At the r2SCAN meta-GGA level, tetragonal Y-Fe-Zn compound Y₃Fe₂Zn (P4/mmm, tetragonal) (remark: doubtful: it relaxed to a cell whose proportions differ from the given one's by over 8%) shows a min. optical phonon freq. at Γ (imag. as negative) of 56.11 cm^-1. According to r2SCAN meta-GGA, tetragonal barium hafnium nitride (BaHfN₂) (P4/nmm, tetragonal) has a density of 7.966 g/cm3, a ⟨dNN⟩ of 2.229 Å, a lattice parameter a of 4.132 Å, a lattice parameter c of 8.395 Å and an average distance from the Hf site to its 5 nearest neighbors of 2.145 Å. Measurements on it find a = 4.128, c = 8.382 Å (powder, diffraction). At the HSE06 hybrid DFT level, rhombohedral MgYScHfO₆ (R3, rhombohedral) (-2.4% biaxial strain in the (0001) plane) shows a computed lowest direct band-gap energy E_dir of 6.463 eV. According to r2SCAN meta-GGA, rhombohedral potassium copper chloride (KCuCl₂) (R3̄m, rhombohedral) (+2% biaxial strain in the (0001) plane, other dimensions held) has an elastic strain energy of 1.687 meV per atom and a ⟨σ∥⟩ (tension positive) of 0.366 GPa. According to DFT-LDA, Ir4Ga3Si (P4/mmm) has a computed VBM–CBM gap of 0.00 eV. According to r2SCAN meta-GGA, hexagonal cesium potassium palladium silicide (CsKPdSi₂) (P6̄m2, hexagonal) (remark: doubtful) has a hole conductivity effective mass (directional harmonic mean) of 0.655 m_0. At the r2SCAN+D3(BJ) level, trigonal ZrW₃Se₇Te (P3m1, trigonal) shows a density of 8.259 g/cm3, a ⟨dNN⟩ of 2.587 Å, a lattice parameter a of 3.420 Å, a lattice parameter c of 26.26 Å and an average distance from the Zr site to its 6 nearest neighbors of 2.640 Å. According to r2SCAN+SOC, YIr2B2 (Fddd) has an average DOS within approximately ±0.2 eV of the Fermi level of 0.423 states/eV per atom.